Calculated properties

HSE06@PBE run on Ca2PI (R-3m), at 2 GPa finished: theoretical smallest direct gap = 2.629 eV
PBE+D3(BJ) run on wurtzite cadmium selenide (P6₃mc) finished: theoretical smallest direct gap = 0.652 eV [measured: band gap 1.7 eV (hexagonal)]
PBEsol run on carbon (Fd3̄m), (001) plane strained biaxially by -0.8% finished: theoretical smallest direct gap = 5.507 eV [measured: unstrained C (diamond, Fd-3m): smallest direct gap 7.3 eV]
LAK run on KLaO2 (R-3m) finished: theoretical smallest direct gap = 4.259 eV
HSE06 run on zinc blende beryllium telluride, +1% [111] uniaxial strain, lateral dimensions fixed finished: theoretical smallest direct gap = 4.360 eV [measured: unstrained BeTe (F-43m): smallest direct gap 4.2 eV]
PBEsol run on Na3As-type lithium phosphide, (112̄0) plane strained biaxially by +1% finished: theoretical smallest direct gap = 2.033 eV
GW (G0W0@PBE) run on sphalerite zinc selenide, (001) plane strained biaxially by +2.4% finished: theoretical smallest direct gap = 2.182 eV [measured: unstrained ZnSe (zincblende, F-43m): band gap 2.67 eV]
HSE06@PBE run on lithium iodide (P6₃mc), shear strain of +4.5% between the [112̄0] and [0001] directions (remark: doubtful: the cells may differ in a second way, such as a distortion that only some of them made, so their differences needn't come from the stated change) finished: theoretical smallest direct gap = 5.223 eV [measured: LiI (P63mc): optical gap 6.12 eV (film, exciton spectrum)]
PBE+SOC run on sphalerite zinc telluride finished: theoretical smallest direct gap = 1.039 eV [measured: band gap 2.2 eV (cubic, 298 K)]
PBE0 run on Al2PSb (P-4m2), +1.2% uniaxial strain along [110] finished: theoretical smallest direct gap = 1.860 eV
r2SCAN+rVV10 run on B3 zinc oxide, (001) plane strained biaxially by +2.25% finished: theoretical smallest direct gap = 0.980 eV [measured: unstrained ZnO (zinc blende, F-43m): band gap 3.27 eV]
LDA run on ordered Mg₀.₅Zn₀.₅O (P6̄m2), (0001) plane strained biaxially by +2% finished: theoretical smallest direct gap = 2.085 eV [measured: Mg0.5Zn0.5O (alloy, P63mc): band gap 4.5 eV (film)]
PBE0@PBE run on NaInSe₂ (R3̄m), with the lattice vectors of NaInS₂ finished: theoretical smallest direct gap = 2.902 eV
PBEsol run on PtS (P42/mmc), at 16 GPa finished: theoretical smallest direct gap = 0.598 eV [measured: PtS (P42/mmc) at ambient pressure: optical gap 0.8 eV (300 K, direct)]
GW (G0W0@PBE) run on rock salt silver bromide (Fm3̄m), at p = 2 GPa finished: theoretical smallest direct gap = 4.022 eV [measured: AgBr (phase not stated) at ambient pressure: smallest direct gap 4.44 eV (4.2 K, exciton peak plus binding energy, optical absorption)]
HSE06@PBE run on rock salt magnesium sulfide (Fm3̄m), uniaxial [110] strain of -3% finished: theoretical smallest direct gap = 4.907 eV